Calculated properties

| crystal | symmetry | case | method | remark | result | experimental value |
|---|---|---|---|---|---|---|
| NaPVO4 | I-4 | on the lattice of NaBVO4 | r2SCAN meta-GGA | - | maximum local spin moment 2.231 μB | - |
| cubic TiRhCoZn | F-43m | at p = 20 GPa | DFT-LDA | - | mean density of states in a window of roughly ±0.2 eV centred on EF 0.173 states/eV per atom; average Fermi velocity 4.072 10⁵ m/s | - |
| tetragonal CoPtNiAl3 | P4mm | - | r2SCAN meta-GGA | - | cell volume per atom 12 Å³/atom | - |
| CdIn2SiP4 | I-42m | - | HSE06 hybrid DFT | - | ρ 4.378 g/cc; ⟨dNN⟩ 2.372 Å; cell parameter a 5.799 Å; c 11.14 Å; average nearest-neighbor distance around P (CN = 4) 2.485 Å | - |
| Mg5PdAl | P4/mmm | - | rev-vdW-DF2 | - | cell volume per atom 21 Å³/atom | - |
| tetragonal tantalum monophosphide (TaP) | I4_1md | -2.4% strain applied along the [001] axis | PET-MAD-S 1.6 (machine-learned potential) | without LO-TO splitting | highest phonon wavenumber at q = 0 (without LO–TO splitting) 397 cm-1 | unstrained TaP (I41md): highest zone-centre phonon 411 cm⁻¹ (single crystal, Raman at room temperature) |
| monoclinic GaSbSeTe2 | C2/m | - | r2SCAN+D3(BJ) | - | ΔHf -0.3 eV/atom | - |
| SrCd2Bi2 | P-3m1 | - | r2SCAN+SOC | - | ΔHf -0.5 eV/atom | - |